- cubic Cs2LiIr(CN)6 (space group Fm-3m, no. 225): r2SCAN maximum zone-center phonon frequency without the nonanalytic correction 2242 cm-1
- orthorhombic BaDy2NiO5 (space group Immm, no. 71): r²SCAN+U (remark: 4f levels left out) calculated Eg^dir 2.93 eV
- MnRhBe2 (space group Fm-3m): r2SCAN width of the spectral range with hyperbolic behavior 0.00 eV, C* 0.0, L* colour parameter 78, a* 0.00, CIELAB b* 0.0, smallest eigenvalue of the plasma frequency tensor 6.06 eV
- tetragonal MnCoSi4 (space group I4/m, no. 87): Meep, on r²SCAN image contrast of the mask's dense lines 91.0 %, two-pitch best-focus delta of the mask 9.0 nm
- tetragonal Ta2Re (space group I4/mmm, no. 139): r2SCAN theoretical density 18.11 g/cc, signed distance to the hull of all other phases (positive above) -15 meV/atom, atomisation energy per atom 8.23 eV atom⁻¹, total DOS at the Fermi energy 0.34 per eV per atom
- orthorhombic Hf3SiC (space group Cmcm, no. 63): r2SCAN absorption length at 30.4 nm (TDDFT) 7.7 nm, absorption length at 58.4 nm (TDDFT) 22.6 nm, 30.4 nm reflectivity calculated with time-dependent DFT 2.47 %, 58.4 nm reflectivity calculated with time-dependent DFT 10.1 %
- tetragonal ZnIn2SnP4 (space group I-42m, no. 121), temperature: 300: Boltzmann equation in PBEsol mean κL at 300 K (BTE, PBEsol) 38.36 W/(m K), PBEsol Boltzmann-transport lattice thermal conductivity κl along the lowest-κ direction at 300 K 38.27 W/(m K), lattice thermal conductivity anisotropy κ_max/κ_min at 300 K (PBEsol, BTE) 1.01, mean relative phonon linewidth at 300 K (BTE, PBEsol) 0.37 %, fraction of lattice thermal conductivity due to wave-like tunneling at 300 K from the Boltzmann transport equation with PBEsol 0.24 %
- GdScO3 (space group Pnma): PBE0 DFT-PBE0 energy gap Eg 6.95 eV
- orthorhombic SrHfO3 (space group Pnma, no. 62), (001) surface: r2SCAN specific surface energy 1.4 J/m^2
- Sc2Ni2In (space group P4/mbm): r2SCAN magnetization M 0.0 μB/atom
- stannite CuZn2GaSe4 (space group I-42m): HSE06 calculated Eg^dir 1.76 eV, calculated SOC-corrected band gap 1.68 eV, theoretical density 5.31 g/cc, signed distance to the hull of all other phases (positive above) 3 meV/atom
- CdSiAsP (space group I212121): r2SCAN phonon thermal conductivity along the c axis at 300 K from r2SCAN Boltzmann transport calculations 8.37 W/(m K)
- YHf2N2 (space group Immm): the Boltzmann equation for a metal (r²SCAN, scaled by Ziman's formula, with PBEsol's spin-orbit correction) phonon contribution to the resistivity at 77 K from Ziman's formula with the r2SCAN functional and any spin-orbit coupling (SOC) correction 4.00 μΩ cm
- rhombohedral SiTe (space group R3m, no. 160), (0001) surface: r²SCAN+rVV10 specific surface energy 0.4 J/m^2
- monoclinic RhAs2 (space group P2_1/c, no. 14): r2SCAN theoretical density 8.01 g/cc, signed distance to the hull of all other phases (positive above) -64 meV/atom, atomisation energy per atom 4.29 eV atom⁻¹ [lab value: density = 8.15 g/cm³ (arsenopyrite, 298 K)]
- YMgSn (space group I4/mmm): r2SCAN formation energy -0.7 eV atom⁻¹
- triclinic MgVO3 (space group P-1, no. 2): r²SCAN+U, with HSE06's ε∞ highest optical phonon frequency for q → 0 including the nonanalytic term 875 cm-1
- orthorhombic SnSe (space group Pnma, no. 62): HSE06, on the structure from r²SCAN+rVV10 high-frequency dielectric constant (HSE06) 14.44 [lab value: electronic permittivity = 18 (single crystal, along b, 295 K, far-infrared reflectance)]
- FeO (space group C2/c), temperature: 300: Boltzmann equation in the hybrid HSE06 (remark: without scattering by spins) average lattice thermal conductivity at 300 K from the Boltzmann transport equation (HSE06) 8.15 W/(m K), phonon thermal conductivity κph in the direction where it is lowest, from the Boltzmann equation with HSE06 at 300 K 6.09 W/(m K), lattice thermal conductivity anisotropy ratio κ_max/κ_min at 300 K (BTE, HSE06) 1.54 [lab value: FeO (Fm-3m): thermal conductivity = 2.3 W/(m K) (polycrystal, 298 K, laser flash)]
- monoclinic BaMg6Zn2 (space group P2/m, no. 10): r2SCAN ratio of the second-largest to the largest principal plasma energy 0.76, solar absorptance αs (flat surface) 25 %, localized surface plasmon resonance quality factor −ε1/ε2 at 1064 nm 0.86, reflectivity R(λ = 1064 nm) 78 %, reflectance difference between polarizations at 1064 nm 9 points
- VPd (space group P4/mmm): G0W0@r²SCAN τe at 2 eV (G₀W₀) 3.0 fs, electron inelastic mean free path λ at 2 eV in the G0W0 approximation 0.7 nm, electron inelastic mean free path λ at 5 eV in the G0W0 approximation 0.6 nm, hot-hole lifetime at 2 eV (G0W0) 4.2 fs, hot-hole inelastic mean free path λh at 2 eV from one-shot GW 1.8 nm
- cubic MnCr2Se2S2 (space group F-43m, no. 216): r2SCAN shear elastic modulus 33 GPa, elastic modulus 87 GPa
- triclinic SnV3O9 (space group P-1, no. 2): r²SCAN+U (remark: the magnetic order is undecided) magnetization M 0.1 μB/atom
- monoclinic Zn3Al2Te6 (space group C2, no. 5), temperature: 300: Boltzmann equation in r²SCAN+rVV10 isotropically averaged lattice contribution to the thermal conductivity at 300 K (vdW-corrected r2SCAN) 5.53 W/(m K), lattice contribution to the thermal conductivity along the least conducting axis at 300 K, calculated by solving the BTE with the r²SCAN functional 5.16 W/(m K), anisotropy factor κ_lat(max)/κ_lat(min) at T = 300 K from the BTE with the r2SCAN meta-GGA 1.14, ⟨Γ/ω⟩ (phonon BTE, r2SCAN, 300 K) 1.00 %, coherence fraction κC/(κP + κC) at 300 K from r2SCAN BTE calculations 1.11 %